DFT results

BaEr2Se4 (space group Pnma); r2SCAN+rVV10; atomic volume: 28 Å^3/atom [lab value: volume = 27.92 Å³/atom (100 K, diffraction)]
Zr2CoIrSb2 (space group Pm); r2SCAN; elastic modulus c46: -5.7 GPa
Ba2NiOsO6 (space group P-3m1); r2SCAN+U; interband contribution to ε2 at 3 eV: 6.3; interband contribution to ε2 at 5 eV: 1.4
Rb4Zr3Te16 (space group C2/c, monoclinic); r2SCAN+rVV10 shifted to the HSE06 gap; long-wavelength refractive index: 3.15; electronic part of the relative permittivity (εel): 9.91; refractive index at 589 nm: 4.07; optical birefringence (λ → ∞): 0.666; birefringence Δn at 589 nm: 1.272; threshold energy for direct absorption of 1 per micrometer: 1.62 eV
RbNaZnTe2 (space group C2/c); r2SCAN+rVV10 shifted to the HSE06 gap; nb(589 nm): 2.38; refractive index at 589 nm nearly normal to the bc plane: 2.39; n(589 nm) at 3° from c: 2.50
BaCu8Mg2V6O26 (space group Pm, monoclinic); r2SCAN+U; NN V–O separation: 1.65 Å; NN Cu–O separation: 1.91 Å; NN Mg–O separation: 2.00 Å; NN Ba–O separation: 2.67 Å
Tl2UF6 (space group Immm, orthorhombic); HSE06; computed E_gap: 3.4 eV
C7H2NBr2Cl (space group P2_1/m, monoclinic); HSE06; computed E_gap: 4.0 eV
Sc2Ni5B4 (space group C2, monoclinic); r2SCAN; reflectivity for light of wavelength 450 nm: 45 %; reflectivity for light of wavelength 550 nm: 52 %; reflectivity for light of wavelength 633 nm: 55 %; reflectivity for light of wavelength 650 nm: 55 %
V4InC3 (space group P6_3/mmc, hexagonal); r2SCAN; average Bader volume per V atom: 8.7 Å^3; average Bader volume per In atom: 20.9 Å^3; average Bader volume per C atom: 10.7 Å^3
W4Mn (space group I4/m, tetragonal); r2SCAN; elastic modulus c16: 0.9 GPa
KTlRuF6 (space group I-4m2, tetragonal); r2SCAN; elastic modulus c11: 33.4 GPa; elastic modulus c12: 16.8 GPa; elastic modulus c13: 17.0 GPa; elastic modulus c33: 31.2 GPa; elastic modulus c44: 6.9 GPa; elastic modulus c66: 9.4 GPa